Computed values

At the PET-OMAD-S (machine-learned potential) level, fluorite-type lead(II) fluoride shows an atomic volume of 17 A^3/atom. Measurements on it find a volume of 18.02 Å³/atom (diffraction).